First-principles data

- scheelite-type hafnium germanate(001) slab: r2SCAN+rVV10 surface energy 1.44 J m⁻²
- B1 calcium sulphide: GW (G0W0 from r2SCAN) computed band gap 4.42 eV [experimental value: band gap = 4.43 eV]
- BaRb2O2 (#14): HSE06 computed band gap 2.92 eV
- TlBa2TaO6 (Fm-3m), (210) surface: r²SCAN surface energy 1.13 J m⁻²
- SiTeS (P21/c): strained cells' levels (r2SCAN, without spin-orbit coupling) conduction-band deformation potential 0.9 eV
- Mo3Mn3B8 (Pmm2): r²SCAN (remark: the magnetic order is undecided) largest atomic magnetic moment 2.48 μB, saturation magnetization 0.00 T, Fermi-level spin polarization magnitude 0.00 %, magnetic energy difference ΔE = E_other − E_FM (lowest-energy other order) -1 meV per magnetic atom
- MgCaBaP2 (#36): r²SCAN computed band gap 1.11 eV
- Sc5O6 (C2/m): phonons alone in r2SCAN, at 300 K mean free path of conduction electrons at 300 K with the r2SCAN meta-GGA 6.8 nm
- TiHf2O6 (#60): r²SCAN electronic contribution to the dielectric constant from r2SCAN 5.03
- CaSrSi (#62): perturbation theory (r2SCAN) high-frequency dielectric constant ε_∞ used in the AMSET calculation 12.2
- Cd2PdLa (#63): r²SCAN electrical resistivity of a square nanowire 8 nm wide at 300 K (r2SCAN, with any SOC correction) 32.0 micro-ohm cm, Drude scattering time τ at 300 K 13.0 fs, r2SCAN Ziman electron-phonon resistivity at 77 K, SOC-corrected where applicable 6.59 micro-ohm cm, intraband plasma energy at the r2SCAN level 3.47 eV, r2SCAN phonon-limited temperature coefficient of resistivity α at 300 K with any correction for spin-orbit coupling 0.343 % per K, maximum-to-minimum directional resistivity ratio from r2SCAN with any spin-orbit coupling correction 2.93
- Mo7Ta(114) slab (#71): r²SCAN surface energy 3.05 J m⁻²
- Zr4N3 (#12): linear response in r2SCAN EPC constant λ 0.45
- CuV (#129): r²SCAN bulk modulus 171 GPa
- antifluorite dipotassium oxide: HSE06 computed direct band gap 3.77 eV
- GeSe2 (Fdd2): r²SCAN κ_ph,a (300 K, r2SCAN BTE) 0.56 W m⁻¹ K⁻¹, lattice contribution to the thermal conductivity along b at 300 K (Boltzmann transport, r2SCAN meta-GGA) 0.46 W m⁻¹ K⁻¹, lattice thermal conductivity along the c axis at 300 K (BTE, r2SCAN) 0.25 W m⁻¹ K⁻¹, phonon mean-free-path at a normalised accumulated thermal conductivity of 0.5 at 300 K (Peierls–Boltzmann equation, r²SCAN) 3.8 nm, lattice contribution to the thermal conductivity at 300 K (directional average, single isotope per element, r2SCAN + BTE) 0.43 W m⁻¹ K⁻¹, relative weight of four-phonon processes in the scattering of heat-conducting phonons at 300 K (r2SCAN Boltzmann transport) 31.0 %